- ZrHf₂GeO₈ [Pm, No. 6]: DFT (PBEsol) density 4.681 g/cm^3, mean nearest-neighbor separation 1.903 Å, unit cell dimension a 6.300 Å, cell length b 3.919 Å, cell length c 9.322 Å, lattice parameter β (conventional cell) 90.02 °
- Ti₂LaBaO₆ [P4/mmm, No. 123], under 20 GPa pressure: DFT (r2SCAN) relative volume change -8.403 %
- PbHfO3 [Amm2]: DFT (PBEsol) hole effective mass (harmonic mean over directions) 0.572 m_e
- Mo₂Al₂WC₅ [R3m, No. 160]: GAM near-Fermi-level density of states (DOS, window half-width ≈ 0.2 eV) 0.388 states/eV per atom
- BaZn2Si [Pmmn]: DFT (PBEsol) polycrystalline transverse sound velocity 2.317 km s⁻¹, Debye temperature from elastic wave velocities 275.8 K
- Pb₂MgSbBi [Cmc2₁, No. 36]: DFT (PBEsol) formation energy per atom -0.08 eV atom⁻¹
- C₃H₂₀N₄Se₁₀ [Fmm2, No. 42]: r²SCAN+D3(BJ) (remark: doubtful) hole effective mass (harmonic mean over directions) 2.729 m_e
- Mo₇W₅ [P2/m, No. 10]: PET-OMat-S (machine-learned potential) (remark: without LO-TO splitting) highest-frequency Γ mode without LO–TO splitting 248 cm-1
- BiZnSrF [P4/nmm, No. 129], +1.5% biaxial strain parallel to (001), zero out-of-plane strain: hybrid DFT (HSE06) calculated VBM–CBM gap 0.37 eV
- Ga5Al3Te3Se5 [P3m1]: rev-vdW-DF2 atomic volume 27.2 Å³ per atom
- MgCd₅S₃Te₃ [Cm, No. 8]: DFT (PBEsol) formation energy per atom -0.58 eV atom⁻¹
- Y₂ZnGeN₄ [I-42m, No. 121]: SevenNet-0 (machine-learned potential) bulk modulus B0 112 GPa
- CdPb₃SSe₃ [P4mm, No. 99], biaxially strained by +0.5% in the (001) plane: DFT (r2SCAN) E(ε) − E(0) 0.464 meV per atom, ⟨σ∥⟩ (tension positive) 0.651 GPa
- indium gallium zinc oxide [R3m, No. 160], +1.5% biaxial strain parallel to (10-10), zero out-of-plane strain: TASK calculated min. direct gap 2.557 eV; vs measured: unstrained InGaZnO4 (R-3m): band gap 3.27 eV (powder, optical gap)
- SnCdPb₂Te₄ [Cccm, No. 66], uniaxial strain ε = +1.6% along [100]: hybrid DFT (HSE06) near-Fermi-level density of states (DOS, window half-width ≈ 0.4 eV) 0.043 states/eV per atom
- FeCaSrGeO₆ [F-43m, No. 216]: AM05 (remark: doubtful: it includes the strain energy of another functional's geometry) formation energy per atom -2.19 eV atom⁻¹
- SnHf₄Se₅Te₅ [P3m1, No. 156]: rev-vdW-DF2 formation energy per atom -0.89 eV atom⁻¹
- In₂S₂Se [R-3m, No. 166], using the Sb₂S₂Se cell parameters: r²SCAN+D3(BJ) GH 14.74 GPa, Hill-averaged Young's modulus 35.71 GPa, C11 98.42 GPa, C12 32.79 GPa, C13 3.07 GPa
- IrTiSr₂O₆ [C2/m, No. 12]: hybrid DFT (HSE06) near-Fermi-level density of states (DOS, window half-width ≈ 0.2 eV) 0.362 states/eV per atom
- Pb3Mg3Se2Te4 [Cm]: SCAN+rVV10 me* 0.67 m_e
- ordered ZrTa₁.₅Nb₀.₅N [P4mm, No. 99]: DFT (PBEsol) atomic volume 15.1 Å³ per atom
- Ga7AlTe2Se6 [P3m1], +2% uniaxial strain along [1-100]: AK13 hole effective mass (harmonic mean over directions) 0.627 m_e
- ordered Ga₀.₄Al₀.₆P₀.₂As₀.₈ [Imm2, No. 44]: DFT (r2SCAN) calculated VBM–CBM gap 1.67 eV
- HfPbS₃ [R3c, No. 161]: DFT (r2SCAN) (remark: doubtful) me* 0.43 m_e
- cesium hexafluorobromate(V) [R-3m, No. 166], +3% uniaxial deformation along [0001], cell otherwise fixed: DD-PBE0 calculated min. direct gap 7.799 eV
- chrysene (C₁₈H₁₂), under 1 GPa pressure: HSE06+D3 calculated min. direct gap 3.179 eV, hole effective mass (harmonic mean over directions) 1.679 m_e; vs measured: C18H12 (C2/c) at ambient pressure: optical gap 3.3 eV (20 K, transmission EELS)
- Cu₂PtCo₂Mn₃ [Fmm2, No. 42]: DFT (PBEsol) (remark: doubtful) total magnetic moment per atom 0.00 μ_B/atom
- C6H15N3O7 [P21], at 0.5 GPa: HISS calculated VBM–CBM gap 6.24 eV
- AlCuSSe [P1, No. 1], P1 configuration, 58% heteroatomic pairs: AM05 (remark: doubtful: it includes the strain energy of another functional's geometry) formation energy per atom -0.65 eV atom⁻¹
- Na₂H₄InO₄Br [P4/nmm, No. 129]: SevenNet-l3i5+D3(BJ) (machine-learned potential) (remark: without LO-TO splitting) highest-frequency Γ mode without LO–TO splitting 3558 cm-1
- BeZnSiGeAs4 [C2], C2 order: SevenNet-0+D3(BJ) (machine-learned potential) formation energy per atom -0.16 eV atom⁻¹
- NiCd₆ [R-3, No. 148]: DFT (r2SCAN) lowest optical-branch frequency at the BZ center (negative for an imaginary mode) 60.54 cm-1